{"compound": "hcp nickel", "method": "MACE-MPA-0 (machine-learned potential)", "volume [Å³ per atom]": 10.9, "measured": "Ni (Fm-3m): volume 10.94 Å³/atom (diffraction)"}
{"compound": "CuAgB2Se4", "space_group": "#82", "method": "PBEsol", "volume [Å³ per atom]": 17.6}
{"compound": "LiCuAg2Cl4", "space_group": "#38", "method": "GFN1-xTB (tight binding)", "volume [Å³ per atom]": 22.9}
{"compound": "WZn7", "space_group": "#225", "method": "HSE06", "volume [Å³ per atom]": 14.7}
{"compound": "HgPb2Sn2Te5", "space_group": "#160", "method": "vdW-DF-C09", "volume [Å³ per atom]": 32.0}
{"compound": "InGa6N4As3", "space_group": "#160", "method": "r2SCAN", "volume [Å³ per atom]": 16.5}
{"compound": "Ti2CrIr2NiAl2", "space_group": "P-4m2", "method": "LDA", "volume [Å³ per atom]": 13.1}
{"compound": "Mn4Pt5", "space_group": "#139", "method": "r2SCAN", "remark": "not the ground state", "volume [Å³ per atom]": 15.1}
{"compound": "NbWS3Se", "space_group": "#156", "method": "r2SCAN+D3(BJ)", "volume [Å³ per atom]": 19.3}
{"compound": "B2 CoGa", "method": "WC", "volume [Å³ per atom]": 11.7, "measured": "volume 11.92 Å³/atom (diffraction)"}
{"compound": "Ga4Al4Se7S", "space_group": "#156", "method": "HSE06+D3", "volume [Å³ per atom]": 24.8}
{"compound": "Cd6Rh2Pt", "space_group": "P-3m1", "method": "MACE-MPA-0 (machine-learned potential)", "volume [Å³ per atom]": 18.4}
{"compound": "Sn6P3Se4S2", "space_group": "#12", "method": "BEEF-vdW", "volume [Å³ per atom]": 26.0}
{"compound": "rutile-type silicon dioxide", "method": "rigid-ion Morse (force field)", "volume [Å³ per atom]": 8.4, "measured": "volume 7.75 Å³/atom (diffraction)"}
{"compound": "AuAg2Te2", "space_group": "C2/m", "system": "+1.2% biaxial strain in the (010) plane", "method": "PET-MAD-S 1.6 (machine-learned potential)", "volume [Å³ per atom]": 25.2}
{"compound": "15R-silicon carbide", "space_group": "#160", "system": "-0.8% strain applied along the [1-100] axis", "method": "MEAM (force field)", "volume [Å³ per atom]": 10.3, "measured": "unstrained SiC (P3m1): volume 10.34 Å³/atom (diffraction)"}
{"compound": "Pb5S2I6", "space_group": "#12", "method": "r2SCAN+rVV10", "volume [Å³ per atom]": 35.9, "measured": "volume 35.26 Å³/atom (diffraction)"}
{"compound": "TaNbCo", "space_group": "#125", "method": "MACE-MPA-0 (machine-learned potential)", "volume [Å³ per atom]": 15.7}
{"compound": "La4GeP2Se", "space_group": "#65", "method": "PET-OMat-S (machine-learned potential)", "volume [Å³ per atom]": 28.8}
{"compound": "Sc3Ru2Ga", "space_group": "#123", "system": "(001)-plane biaxial strain: +2%", "method": "HSE06", "volume [Å³ per atom]": 17.5}
{"compound": "MgHg4Zn3Te8", "space_group": "#156", "method": "PBEsol", "volume [Å³ per atom]": 31.9}
{"compound": "YTaO4", "space_group": "Cmc21", "system": "+3% uniaxial strain along [001]", "method": "PBEsol", "volume [Å³ per atom]": 13.3, "measured": "unstrained YTaO4 (P2/c): volume 12.21 Å³/atom (diffraction)"}
{"compound": "HfCr6P4", "space_group": "P-6m2", "method": "r2SCAN", "volume [Å³ per atom]": 12.3}
{"compound": "wurtz-kesterite copper zinc silicon sulfide", "system": "(001)-plane biaxial strain: -4.5%", "method": "HSE06", "volume [Å³ per atom]": 17.5, "measured": "unstrained Cu2ZnSiS4 (Pmn21): volume 18.26 Å³/atom (296 K, diffraction)"}
{"compound": "Cs2InH5", "space_group": "#123", "method": "LDA", "volume [Å³ per atom]": 19.8}
{"compound": "InGa3N2As2", "space_group": "#8", "system": "at 3 GPa", "method": "OFR2", "volume [Å³ per atom]": 17.0}
{"compound": "magnesium sesquicarbide", "space_group": "#58", "system": "(001)-plane biaxial strain: -2%", "method": "rSCAN", "volume [Å³ per atom]": 12.1}
{"compound": "Ru7Pt", "space_group": "#42", "system": "-1% strain applied along the [010] axis", "method": "PBEsol", "volume [Å³ per atom]": 13.4}
{"compound": "Mn2Co4AlGe", "space_group": "P4/mmm", "system": "+1.5% uniaxial strain along [001]", "method": "PBEsol", "volume [Å³ per atom]": 11.3}
{"compound": "FeCo3Au3", "space_group": "#8", "method": "PBEsol", "volume [Å³ per atom]": 13.6}
{"compound": "NaAgH2S2", "space_group": "Pm", "method": "PBEsol", "volume [Å³ per atom]": 17.2}
{"compound": "Nb5Cu2", "space_group": "#139", "method": "HSEsol", "volume [Å³ per atom]": 16.0}